Simulation summary

Co2Al2Pb in P-3m1 was studied in LDA (VWN), where its theoretical E_g equals 0.00 eV. Within vdW-DF2, C4H12I6O4Ta2 in P-1 is found to have a theoretical E_g of 1.33 eV. ordered Ca0.5Sr0.5VO3 in I-42m (at 4 GPa) was studied in optB88-vdW, where its theoretical E_g equals 0.00 eV. Within HSE12s, Fe7Cu in Fm-3m is found to have a theoretical E_g of 0.00 eV. Within HSE06+D3(BJ), CH7N7O4 in Pc (+3.6% biaxial strain in the (001) plane, other dimensions held) is found to have a theoretical E_g of 4.10 eV. ScSbSe3 in P21/m (+1.6% biaxial strain in the (001) plane, other dimensions held) was studied in HSE06+D3, where its theoretical E_g equals 1.21 eV. CuNbO3 in C2/m (+1.5% uniaxial strain along [001], other dimensions held) was studied in LDA, where its theoretical E_g equals 1.10 eV. Measurements on unstrained CuNbO3 (monoclinic, C2/m) find a band gap of 2.0 eV. Within HSE06, La4NiPdN4 in Cmmm (+3.6% biaxial strain in the (001) plane) is found to have a theoretical E_g of 0.00 eV. ordered In0.25Al0.75S in P63mc (+3% biaxial strain in the (0001) plane) was studied in N12-SX, where its theoretical E_g equals 2.12 eV. HfSnSe2Te2 in P3m1 was studied in HSE06+D3(BJ), where its theoretical E_g equals 0.00 eV. hcp Ta in P63/mmc was studied in PBEsol+SOC, where its theoretical E_g equals 0.00 eV. Experimentally, Ta (phase not stated) has a band gap of 0 eV (a metal, no gap). CsYbSe2 in P63/mmc was studied in r2SCAN (remark: doubtful: two programs disagree under PBEsol; 4f levels left out), where its theoretical E_g equals 2.28 eV. Within WC, BaLuTe2Cl in P4/mmm is found to have a theoretical E_g of 0.82 eV. PtTe in P63/mmc (on the lattice of MgTe) was studied in HSE06, where its theoretical E_g equals 0.00 eV. When unstrained PtTe (R-3m) is measured, the band gap is 0 eV (a metal, no gap). PbMg2ZnSe4 in Pm (on the lattice of PbCd2ZnSe4) was studied in PBEsol, where its theoretical E_g equals 1.09 eV. Within r2SCAN+SOC, TaSiGe in P3112 (-2.4% uniaxial strain along [0001], other dimensions held) is found to have a theoretical E_g of 0.00 eV. Measurements on unstrained TaSiGe (phase not stated) find a band gap of 0 eV (metallic, no gap). Within HSE06, ordered In0.5Al0.5P0.25As0.75 in Cmm2 is found to have a theoretical E_g of 1.69 eV. Within vdW-DF3-opt2, Ag6ZnGa in P4/mmm is found to have a theoretical E_g of 0.00 eV. Within r2SCAN, magnesium telluride in P63/mmc (at 4 GPa) is found to have a theoretical E_g of 1.19 eV. Experimentally, MgTe (phase not stated) at ambient pressure has a band gap of 3.6 eV. PuOs2Si2 in I4/mmm was studied in r2SCAN, where its theoretical E_g equals 0.00 eV. Within HSE06, PbCd4Te5 in R3m is found to have a theoretical E_g of 1.57 eV. rock salt zirconium(III) nitride in Fm-3m (+1.5% shear strain between [001] and [110]) was studied in LDA, where its theoretical E_g equals 0.00 eV. Experimentally, unstrained ZrN (Fm-3m) has a band gap of 0 eV (a metal, no gap). ordered Mg0.5Cd0.25Zn0.25O in P3m1 (+2.4% biaxial strain in the (0001) plane) was studied in GW (G0W0@r2SCAN), where its theoretical E_g equals 2.34 eV. Within HSE06+D3(BJ), HfSn2S2Te2Se2 in C2/m is found to have a theoretical E_g of 0.00 eV.